Calculated properties

## SrSiO3 (strontium metasilicate) [P-1, no. 2], oxygen-site hydrogen (H_{O}) (site 7 of 9), 1/18 substitution
HSE results
calculated widest gap near the Fermi level: 5.987 eV
calculated gap between filled and empty levels: 0.000 eV

## spinel magnesium orthosilicate
revTPSS results
volume: 9.5 Å³/atom
expt.: volume = 9.36 Å³/atom (diffraction)

## (0 0 1) Ti3In surface [Pmmn, no. 59], film thickness 10.5 Å
MS-PBEl results
work function: 3.97 eV

## Fe5Ir [Cmmm, no. 65]
r²SCAN results
net moment: 2.43 μB/atom

## (0 0 1) Ba2Pb surface [Pnma, no. 62], film thickness 10.6 Å
r²SCAN results
work function: 2.20 eV

## (1 0 0) CoAg3Cu2 surface [C2/m, no. 12], film thickness 12.3 Å
HSE12 results
net moment: 0.32 μB/atom

## Sc8As4S3 [C2/m, no. 12]
DFT-LDA results
remark: doubtful: it includes the strain energy of another functional's geometry
energy of formation: -1.61 eV/atom

## (0001) Nb2W5 surface [R-3m, no. 166], film thickness 12.9 Å
HSE results
work function: 4.27 eV